C6H10O2S (Pnma): theory against experiment

### Volume
| source | value | notes |
|---|---|---|
| r2SCAN+rVV10 | 8.8 Å³/atom | calculated |
| expt. | 9.68 Å³/atom | 291 K, diffraction |